First-principles data

At the HSE12s level, monoclinic BaBiO3 [C2/m] (-2% biaxial strain in the (001) plane) shows a calculated minimum vertical band gap of 2.251 eV, a strain energy per atom of 7.912 meV atom⁻¹ and a direction-averaged in-plane stress σ$_{ip}$ (positive for tension) of -3.976 GPa.

According to GGA-PBEsol, ZnCN$_2$ [No. 166] has an atomic volume of 10.5 Å3/atom. As measured, ZnCN2 (I-42d) has a volume of 13.16 Å³/atom (293 K, diffraction).

According to rSCAN, SrMg2In [F-43m] (remark: doubtful) has an average DOS within approximately ±0.2 eV of the Fermi level of 0.384 states/eV per atom and a mean Fermi speed of 7.620 10⁵ m/s.

At the r²SCAN level, Zn$_3$CdSeTe$_3$ [No. 38] shows a lowest optical-branch frequency at the BZ center (negative for an imaginary mode) of 39.64 cm⁻¹.

At the r²SCAN level, Ga4PSb3 [Cm] (-2.4% biaxial strain in the (001) plane, other dimensions held) shows an avg. NN distance r$_{NN}$ of 2.478 Å, a shortest bond length from Ga to its first coordination sphere of 2.385 Å and a maximum distance from Ga to its first-shell neighbors of 2.644 Å.

At the optB88-vdW level, Tl$_2$ICl [No. 6] shows an atomic volume of 35.9 Å3/atom.

According to HISS, CuSrGe$_3$ [No. 107] has an atomic volume of 19.9 Å3/atom.

According to GGA-PBEsol, ZnNaRbO$_2$ [No. 15] (remark: without LO-TO splitting) has a highest phonon wavenumber at q = 0 (without LO–TO splitting) of 513 cm⁻¹.

According to TASK, ZnOsK$_2$C$_6$N$_6$ [No. 225] has a median energy of optical transitions of 8.906 eV.

At the r²SCAN level, Mg2Zn3Se4Te [Imm2] shows an atomic volume of 25.3 Å3/atom.

According to HSE, SnZrScN [No. 186] (remark: doubtful: it includes the strain energy of another functional's geometry) has a formation energy from the elements of -1.31 eV atom⁻¹.

At the GGA-PBEsol level, FeCoSi2 [P4/mmm] shows a bulk modulus B$_0$ of 242 GPa.

According to HSE, HgCdMg$_3$SeTe$_4$ [No. 8] has a formation energy from the elements of -0.83 eV atom⁻¹.

According to GGA-PBEsol, TiMgO$_3$ [No. 63] has an atomic volume of 9.6 Å3/atom. Experiment gives TiMgO3 (R-3) a volume of 10.26 Å³/atom (diffraction).

According to PET-MAD-S 1.6 (machine-learned potential), GaIn$_2$Te$_3$ [No. 164] (-1% equibiaxial strain in (0001)) has an atomic volume of 28.3 Å3/atom.

At the r²SCAN level, ZrS2 [Fd-3m] shows a D$_{calc}$ of 3.608 g/cm3, an avg. NN distance r$_{NN}$ of 2.571 Å, a lattice constant a of 10.46 Å and an average Zr-site bond length (6 nearest neighbors) of 2.571 Å. Measurements on ZrS2 (hexagonal, P-3m1) find a density of 3.82 g/cm³ (theoretical density).

At the r²SCAN level, Mo$_3$Zr$_2$N$_5$ [No. 187] shows a calculated bandgap energy of 0.00 eV.

At the r2SCAN+D3(BJ) level, AuAsSe [No. 8] (at the lattice parameters of AuAsTe) shows an average DOS within approximately ±0.2 eV of the Fermi level of 0.230 states/eV per atom.

According to GGA-PBEsol, chalcopyrite SnZnP$_2$ [No. 122] has a lowest optical-branch frequency at the BZ center (negative for an imaginary mode) of 79.62 cm⁻¹, an average lattice thermal conductivity at room temperature of 38.98 W/mK, a lattice thermal conductivity perpendicular to the c axis at room temperature of 38.10 W/mK, a c-axis lattice thermal conductivity at room temperature of 40.74 W/mK and a Tr(κ$_L$)/3 at room temperature with zero isotopic mass variance of 44.95 W/mK. Experimentally, it has a thermal conductivity of 4.2 W/(m K) (polycrystal, 300 K, flash thermal diffusivity).

At the DFT-LDA level, Mo$_3$Ti [No. 71] shows an atomic volume of 15.0 Å3/atom.

According to PET-MAD-S 1.6 (machine-learned potential), Ca3La3AsP2S3 [Cm] has an atomic volume of 26.2 Å3/atom.

At the r2SCAN+D3(BJ) level, AuNCO [No. 63] shows a lowest optical-branch frequency at the BZ center (negative for an imaginary mode) of 28.79 cm⁻¹.

At the HSE level, CdPbGeO4 [Pmc21] (+0.8% biaxial strain in the (100) plane) (remark: doubtful) shows a calculated minimum vertical band gap of 0.310 eV.

At the r2SCAN+D3(BJ) level, TaHf$_2$Se$_3$Te$_3$ [No. 156] (-4.5% equibiaxial strain in (0001)) shows a lowest optical-branch frequency at the BZ center (negative for an imaginary mode) of 18.41 cm⁻¹.